Simulation summary

- Ba2TiO4 [Fmm2]: DFT (PBEsol) mass density 6.13 g/cm^3, formation energy with respect to competing phases -12 meV/atom; vs observed: Ba2TiO4 (P21/c): density = 5.3 g/cm³ (pycnometric)
- V3SbO10 [P1]: r2SCAN+rVV10 E_f -2.24 eV per atom
- TiTaC2 [P4/mmm]: the bands' velocities (r2SCAN, with PBEsol's spin-orbit correction) unscreened plasma frequency (r2SCAN, spin-orbit corrected where applicable) 6.35 eV
- AuGa [Pnma]: r2SCAN+rVV10, from the Fermi surface average plasma frequency ωp 6.41 eV
- LaAlTeO6 [P312], temperature: 300: Boltzmann equation in r2SCAN average κL at 300 K (BTE, r2SCAN) 8.31 W m⁻¹ K⁻¹, smallest principal value of the lattice thermal conductivity tensor at 300 K from the Boltzmann transport equation with r²SCAN 7.26 W m⁻¹ K⁻¹, κL,max/κL,min at 300 K (r2SCAN, BTE) 1.22, ⟨Γ/ω⟩ (phonon BTE, r2SCAN, 300 K) 1.13 %, fraction of the phonon thermal conductivity carried by interband tunneling at 300 K (r2SCAN BTE) 2.21 %
- BeHg6 [R-3]: DFT (r2SCAN) rigidity modulus 5 GPa, Young's modulus E 16 GPa
- Cs2ZnSnTe4 [Fddd]: r2SCAN+rVV10 total magnetic moment per atom 0.00 μB/atom
- Tl2CdGeTe4 [I-42m]: DFT (r2SCAN) volume 32.9 Å^3/atom; vs observed: volume = 31.08 Å³/atom (175 K, diffraction)
- RbBiO2 [C2/c]: r2SCAN+rVV10 rigidity modulus 17 GPa, Young's modulus E 44 GPa
- Ba4MgGe2N6 [Fddd]: Meep, on r2SCAN with the gap of HSE06 wire-grid polarizer extinction ratio at 193 nm 41.3 dB, transmission of the wire grid at 193 nm 27 %
- PbBi8Sb4As3 [R3m]: r2SCAN+rVV10 volume 31.6 Å^3/atom
- ZnSe: DFT (r2SCAN) mass density 5.27 g/cm^3, formation energy with respect to competing phases -527 meV/atom, energy of cohesion 2.85 eV per atom; vs observed: density = 5.26 g/cm³ (300 K), cohesive energy = 2.58 eV per atom (printed per chemical bond, four bonds per atom pair)
- ilmenite TiSnO3: r2SCANh volume 16.1 Å^3/atom
- Mg3Ti4N7 [C2/m]: DFT (r2SCAN) bulk modulus 231 GPa
- ZnGaPS [P3m1]: DFT (r2SCAN) volume 20.0 Å^3/atom
- VMoTe2Cl6O3F7 [Pm]: r2SCAN+rVV10 bulk modulus 21 GPa
- C15 LaMg2 [Fd-3m], (111) surface: DFT (r2SCAN) E_surf 0.90 J m-2
- Be5PtTe6 [P-4m2], temperature: 300: DFT (r2SCAN) maximum directional lattice thermal conductivity at 300 K from the Boltzmann transport equation with r2SCAN 31.54 W m⁻¹ K⁻¹, lattice contribution to the thermal conductivity at 300 K (directional average, single isotope per element, r2SCAN + BTE) 31.54 W m⁻¹ K⁻¹, r2SCAN BTE 4ph share of heat-carrying phonon scattering at T = 300 K 8.6 %, thermal-conductivity-weighted median phonon mean free path at 300 K from r2SCAN BTE calculations 92.0 nm, κph,a (300 K, r2SCAN BTE) 31.54 W m⁻¹ K⁻¹, κL along b at 300 K (r2SCAN, phonon BTE) 31.54 W m⁻¹ K⁻¹
- ZnTa2O6 [Pbcn]: hybrid DFT (HSE06) theoretical VBM–CBM gap 4.69 eV; vs observed: band gap = 4.36 eV
- CaAgI3 [C2/c]: DFT (r2SCAN) total magnetic moment per atom 0.00 μB/atom
- Ni4GeSi3 [Pm]: DFT (PBEsol) room-temperature resistivity 9.4 μΩ·cm
- CuBS2 [I-42d], temperature: 300: Boltzmann equation in PET-MAD, on a structure that the potential relaxed and DFT didn't κC/(κP + κC) at 300 K (phonon BTE, ML potential) 2.43 %, proportion of heat-carrying phonon scattering due to 4-phonon interactions at 300 K (Peierls-Boltzmann equation, machine-learning force field) 10.2 %, phonon MFP at 50% of cumulative κL at 300 K from the Boltzmann transport equation with an MLIP 164.1 nm, lattice contribution to the a-axis thermal conductivity at 300 K (MLFF + BTE) 9.82 W m⁻¹ K⁻¹, bb component of the lattice thermal conductivity tensor at 300 K (BTE with MLIP force constants) 9.82 W m⁻¹ K⁻¹, κph ∥ c (300 K, BTE, ML potential) 11.67 W m⁻¹ K⁻¹
- HfGeO4 [I4_1/amd], temperature: 300: DFT (r2SCAN) phonon thermal conductivity along the c axis at 300 K from r2SCAN Boltzmann transport calculations 14.35 W m⁻¹ K⁻¹, ratio of lattice thermal conductivity to coefficient of linear thermal expansion at 300 K (r2SCAN) 4.68 MW/m
- AgCrVO3F3 [Pnma]: r2SCAN+U total magnetic moment per atom 0.00 μB/atom
- Sc3GeO [Pm-3m]: DFT (r2SCAN) bulk modulus 116 GPa
- (211)-oriented ScMgAl2 surface [P4/mmm]: DFT (r2SCAN) E_surf 1.43 J m-2
- CrB2 [R-3m]: DFT (r2SCAN) mass density 5.25 g/cm^3, formation energy with respect to competing phases 13 meV/atom, energy of cohesion 5.63 eV per atom, DOS at the Fermi level 0.31 per eV per atom; vs observed: CrB2 (C32, P6/mmm): density = 5 g/cm³
- (113)-oriented Co6AlGe surface [P4/mmm]: DFT (r2SCAN) E_surf 2.16 J m-2
- Ag2InGaTe4 [I-4], temperature: 900, bands: hse06, carriers: electrons, doping: 19: r2SCAN's bands fitted to HSE06's (with spin-orbit coupling) HSE06+SOC band gap of the bands used 0.93 eV
- ilmenite-type LiAsO3 [R-3]: r2SCAN+U volume 9.5 Å^3/atom; vs observed: volume = 9.48 Å³/atom (diffraction)
- CsInSb2As2 [C2], temperature: 300: Boltzmann equation in PET-MAD, on a structure that the potential relaxed and DFT didn't MLIP-BTE ⟨κ_lat⟩ at 300 K 0.91 W m⁻¹ K⁻¹, lattice thermal conductivity along the most conductive direction at 300 K from the Boltzmann transport equation with a machine-learned potential 1.53 W m⁻¹ K⁻¹, lattice thermal conductivity along the least conductive direction at 300 K (BTE, machine-learned potential) 0.32 W m⁻¹ K⁻¹, max-to-min anisotropy ratio of the phonon thermal conductivity at 300 K from BTE calculations with a machine-learned force field 4.73, directionally averaged lattice thermal conductivity κL of the isotopically pure crystal at 300 K from the phonon BTE with an ML potential 0.91 W m⁻¹ K⁻¹, mean relative phonon linewidth at 300 K (BTE, machine-learning potential) 2.02 %
- Nb4C2NCl2 [P-3m1]: vdW-DF3-opt2 total magnetic moment per atom 0.00 μB/atom